Simulation summary

[r2SCAN+rVV10] Ga₅AlSb₅As in P3m1, #156 (remark: doubtful: the gap is so narrow that the bands may be inverted): directional harmonic mean hole mass ⟨1/mh*⟩⁻¹ = 0.109 m0
[MACE-MPA-0 (machine-learned potential)] TaIr2Ga in I4/mmm: heat of formation = -0.61 eV per atom
[TM] Ba2IrO4 in I4/mmm, -1.5% uniaxial strain along [110]: DOS within ~0.2 eV of EF = 0.532 states/eV per atom, strain energy = 1.969 meV per atom, axial stress under uniaxial loading (tensile positive) = -2.586 GPa
[optPBE-vdW] Ba₄Tl₃InP₄ in Cm, #8: directional harmonic mean hole mass ⟨1/mh*⟩⁻¹ = 0.602 m0
[r2SCANh] ScAl3N4 in Pm: theoretical Eg^dir = 5.046 eV
[PBEsol] Sn₂PbSi in P6̄m2, #187: heat of formation = 0.23 eV per atom
[PET-OMat-S+D3(BJ) (machine-learned potential)] Bi2Cl2I3Br in P1 (remark: without LO-TO splitting): ω_max(Γ) = 203 cm⁻¹
[HSE06] MgScCu₃Ag in R3m, #160: heat of formation = -0.17 eV per atom
[PET-MAD-S 1.6 (machine-learned potential)] CdZnAl₄O₈ in R3m, #160: B0 = 191 GPa
[r²SCAN] In₆P₃AsSb₂ in P3m1, #156: volume per atom = 29.2 Å3/atom
[r²SCAN] SnGeSi₄ in Imm2, #44: volume per atom = 22.7 Å3/atom
[r²SCAN] Sn2PbSiO8 in Cmmm: theoretical Eg^dir = 0.821 eV
[HSE06+D3] H₂HgNCl in Pmma, #51, uniaxially strained by +0.5% along [010]: theoretical Eg^dir = 3.976 eV
[HSE06] SrCaHgGe in I4̄m2, #119: volume per atom = 28.0 Å3/atom
[HSE12s] Cu₂In in C2/c, #15: theoretical VBM–CBM gap = 0.00 eV
[optB88-vdW] SrPdCuZn in R3m, #160: DOS within ~0.2 eV of EF = 0.422 states/eV per atom, average Fermi velocity = 6.750 10⁵ m/s
[GFN1-xTB (tight binding)] MnP-type nickel monosilicide, under biaxial strain of +2% in the (100) plane (remark: doubtful: it relaxed to a cell whose proportions differ from the given one's by over 8%; without LO-TO splitting): ω_max(Γ) = 286 cm⁻¹ [experimental value: NiSi (Pnma): highest zone-centre phonon 398 cm⁻¹ (film, Raman scattering at room temperature)]
[BLYP] half-Heusler ZrRhBi: electron effective mass = 0.28 m0
[r²SCAN] Li₂PbBr₄ in C2/m, #12: directional harmonic mean hole mass ⟨1/mh*⟩⁻¹ = 1.063 m0
[optB88-vdW] Cu₂SnBr₆ in R3̄, #148, at a pressure of 4 GPa: volume per atom = 24.6 Å3/atom
[r²SCAN] BaAg₂SiTe₂SSe in Cm, #8: electron effective mass = 0.19 m0
[PBEsol] NaTe in C2/m: theoretical Eg^dir = 0.408 eV
[PBEsol] V₅Ga in Cmmm, #65 (remark: without LO-TO splitting): ω_max(Γ) = 319 cm⁻¹
[PBEsol] BaAuO₄ in P1̄, #2 (remark: doubtful: it relaxed to a cell whose proportions differ from the given one's by over 8%; without LO-TO splitting): ω_max(Γ) = 1152 cm⁻¹